Formula; Symmetry; System; Method; Remark; Result; observed
monoclinic ZnCdSeTe; Pm; +2% isotropic strain within the (001) plane; GGA-PBE; -; average electron effective mass 0.06 mₑ; -
Mn2CoNi; Pmmm; -0.5% biaxial strain in the (001) plane; MEAM (force field); -; "strain energy per atom 0.491 meV atom⁻¹; mean biaxial stress (tension positive) -1.363 GPa"; -
β-lithium metatitanate; C2/c; -; GGA-PBE; -; "a-axis lattice constant 5.088 Å; unit-cell parameter b 8.836 Å; unit-cell parameter c 9.800 Å; theoretical density 3.362 g/cm^3; average nearest-neighbor distance 2.009 Å; lattice parameter β (conventional cell) 100.3 deg"; a = 5.049, b = 8.807, c = 9.715 Å (powder X-ray diffraction, on the paper's own axes), density = 3.42 g/cm³
Nb4AsP3; C2; +0.8% biaxial strain in the (001) plane; r²SCAN; -; cell volume per atom 16.5 Å^3/atom; -
monoclinic gallium aluminum nitride (GaAlN2); Pm; -2.4% isotropic strain within the (010) plane; HSE06@PBE; -; calculated band gap E_g 4.47 eV; -
K2Te; Fm-3m; at 4 GPa; HSE; -; calculated lowest direct band-gap energy E_dir 3.476 eV; -
tetragonal Mg2SSe; P4/mmm; under uniaxial strain of +0.75% in the [110] direction; GGA-PBE; -; calculated lowest direct band-gap energy E_dir 2.179 eV; -
rhombohedral Cd2SeTe; R-3m; -; LDA; doubtful: it includes the strain energy of another functional's geometry; E − E(P4/nmm) -6.28 meV atom⁻¹; -
trigonal B3NP2; P3m1; -; GGA-PBEsol; -; lowest zone-centre optic mode frequency (negative when imaginary) 199.2 1/cm; -
rhombohedral scandium gallium oxide (ScGaO3); R32; -; GGA-PBE; -; "a-axis lattice constant 5.200 Å; unit-cell parameter c 14.09 Å; theoretical density 4.911 g/cm^3; average nearest-neighbor distance 2.012 Å; distance from oxygen to the closest atom in its first coordination shell 1.984 Å; longest O–neighbour distance in the first coordination sphere 2.219 Å"; -
orthorhombic magnesium zinc oxide (MgZnO2); Pmn2_1; -1% isotropic strain within the (001) plane; GGA-PBE; -; "harmonic average of the effective mass of holes over crystal directions 0.847 mₑ; strain energy per atom 1.542 meV atom⁻¹; mean biaxial stress (tension positive) -1.933 GPa"; -
BaSrZrSnO6; P42/m; -; GGA-PBEsol; -; average electron effective mass 0.49 mₑ; -
ScBi2FeO6; R3; -; CHGNet 0.3.0 (machine-learned potential); without LO-TO splitting; maximum zone-center phonon frequency (no LO-TO splitting) 599 1/cm; -
tetragonal hafnium tin sulfide (HfSnS4); P-4m2; -; GGA-PBEsol; -; formation energy -0.82 eV per atom; -
trigonal AlInNSb; P3m1; -; PET-OMat-S (machine-learned potential); -; "G_H 18.80 GPa; E_VRH 51.40 GPa; C11 86.69 GPa; C12 58.68 GPa; C13 40.69 GPa; C33 130.6 GPa"; -
La2AsF2Cl; P4mm; -; GW (G0W0@PBE); -; calculated lowest direct band-gap energy E_dir 0.827 eV; -